First-principles data

DFT (r2SCAN) predicts that Y2Pt8GaAl in Cmmm (on the lattice of Y2Ni8GaAl) has a D(E) averaged from about 0.4 eV below to about 0.4 eV above EF of 0.296 states/eV per atom.

PET-OMat-S+D3(BJ) (machine-learned potential) gives cubic BiHfKO6Sr in F-43m, No. 216 ((111) in-plane biaxial strain of -0.75%) an E_strained − E_unstrained of 1.248 meV atom⁻¹ and an average in-plane stress (tensile positive) of -1.882 GPa.

DFT (PBEsol) predicts that layered lithium chromium oxide in R-3m, No. 166 (remark: not the ground state) has a net magnetic moment μ of 0.75 μB per atom.

PET-OMat-S (machine-learned potential) predicts that rhombohedral HfN5Ti2V2 in R-3m, No. 166 (remark: without LO-TO splitting) has a highest optical phonon frequency at Γ of 586 1/cm.

DFT-LDA predicts that orthorhombic Cu3LiNi3Sn in Amm2, No. 38 has a D(E) averaged from about 0.2 eV below to about 0.2 eV above EF of 0.492 states/eV per atom.

DFT (r2SCAN) gives cubic Li2NaPb in Fm-3m, No. 225 a volume per atom of 21.4 Å³/atom.

GW (G₀W₀@PBE) gives KMgSb in P4/nmm a calculated energy band gap of 1.82 eV.

SevenNet-0+D3(BJ) (machine-learned potential) gives Ba2BiTaO6 in R-3 (-0.8% biaxial strain in the (0001) plane) (remark: without LO-TO splitting) a highest optical phonon frequency at Γ of 769 1/cm.

DFT (PBEsol) gives SrSe in Fm-3m (on the lattice of SrTe) (remark: without LO-TO splitting) a highest optical phonon frequency at Γ of 80 1/cm. Experiment gives unstrained SrSe (Fm-3m) a zone-centre TO phonon of 141 cm⁻¹.

DFT (PBE) predicts that tetragonal Te8WZr in P422, No. 89 ((110) in-plane biaxial strain of -2%) has a D(E) averaged from about 0.2 eV below to about 0.2 eV above EF of 0.285 states/eV per atom.

DFT (PBE) gives tetragonal HfO6Pb2Ti in P4/mmm, No. 123 (at 10 gigapascals) a calculated lowest direct band-gap energy E_dir of 1.680 eV.

DFT (PBEsol) predicts that Mg2STe in P3m1 (+1% biaxial strain in the (11-20) plane) has a volume per atom of 27.7 Å³/atom.

DFT-LDA predicts that VSn3S7Se in P3m1 (+2% biaxial strain in the (0001) plane) has a net magnetic moment μ of 0.09 μB per atom.

revPBE predicts that matlockite-type ClFSr has an electron effective mass m* of 0.57 m0.

LAK predicts that Ti8Al4CN3 in P-3m1 has a D(E) averaged from about 0.4 eV below to about 0.4 eV above EF of 0.411 states/eV per atom.

DFT (PBEsol) gives trigonal AsIn6P5 in P3m1, No. 156 (remark: without LO-TO splitting) a highest optical phonon frequency at Γ of 328 1/cm.

PET-MAD-S 1.6 (machine-learned potential) predicts that ω-niobium in P6/mmm, No. 191 has a volume per atom of 18.5 Å³/atom. Measurements on Nb (Im-3m) find a volume of 18.07 Å³/atom (diffraction).

DFT (PBE) predicts that rhombohedral C3Er2Fe17 in R-3m, No. 166 has a length of lattice vector a of 8.579 Å and a cell parameter along the c axis of 12.49 Å.

MACE-MPA-0 (machine-learned potential) gives rhombohedral Al3GaO6 in R-3, No. 148 (R-3 ordering, 12% unlike pairs) a formation enthalpy of -2.87 eV/atom.

r2SCAN+rVV10 predicts that orthorhombic GaIn2N3 in Cmcm, No. 63 has a hole effective mass mh* harmonically averaged over directions of 0.214 m0.

DFT (PBEsol) gives pyrite-type magnesium fluoride (at 20 gigapascals) (remark: doubtful) a hole effective mass mh* harmonically averaged over directions of 2.579 m0.

r2SCAN+SOC predicts that BaPbHf2O6 in P4/mmm has an electron effective mass m* of 1.04 m0.

DFT (PBEsol) predicts that tetragonal O6SnSr2Ti in P4/mmm, No. 123 (at 3 gigapascals) has a length of lattice vector a of 5.591 Å, a cell parameter along the c axis of 3.971 Å, a ρ_calc of 5.857 g/cm³, a mean nearest-neighbour distance of 2.118 Å, a minimum first-shell distance around Sn of 1.985 Å and a distance from Sn to its farthest first-shell neighbor of 2.027 Å.

DFT (r2SCAN) gives rhombohedral SSeSn2 in R-3m, No. 166 a formation enthalpy of -0.40 eV/atom.

SevenNet-0 (machine-learned potential) gives tetragonal Ba3O9Sn2Zr in P4/mmm, No. 123 ((001) in-plane biaxial strain of -1.2%) a volume per atom of 14.7 Å³/atom.

r2SCAN+rVV10 gives tetragonal Mg2SSe in P-4m2, No. 115 a volume per atom of 24.1 Å³/atom.

r2SCAN+rVV10 predicts that trigonal AsBrMn2 in P3m1, No. 156 has a DOS at the Fermi level of 0.184 states/eV per atom, a Fermi velocity averaged over the Fermi surface of 1.523 10⁵ m/s and a largest local magnetic moment (spin contribution) of 4.065 Bohr magnetons.

DFT-LDA gives rhombohedral AlGaIn2P4 in R3m, No. 160 (with the lattice vectors of In2GaAlAs4) a hole effective mass mh* harmonically averaged over directions of 0.112 m0.

DFT (PBEsol) gives hcp copper ((11-20) in-plane biaxial strain of +2%) a D(E) averaged from about 0.2 eV below to about 0.2 eV above EF of 0.326 states/eV per atom, a Fermi velocity averaged over the Fermi surface of 9.655 10⁵ m/s and an E_strained − E_unstrained of 5.154 meV atom⁻¹.

DFT (PBEsol) gives rhombohedral Co3GeIrSi3 in R3, No. 146 a lowest optical-branch frequency at the BZ center (negative for an imaginary mode) of 137.8 1/cm.

GFN1-xTB (tight binding) gives cubic In4P3Sb in P-43m, No. 215 a Vickers hardness (empirical model) of 2.271 GPa, a speed of sound (longitudinal, polycrystalline) of 4.075 km/s, a transverse acoustic velocity vT in polycrystalline form of 1.742 km/s and a Debye temperature (elastic) of 192.5 K.

optB88-vdW gives rhombohedral As3Sn4 in R-3m, No. 166 (ε_[1-100] = +2.4%, uniaxial) a volume per atom of 28.0 Å³/atom. In the lab, unstrained As3Sn4 (R-3m) shows a volume of 24.76 Å³/atom (diffraction).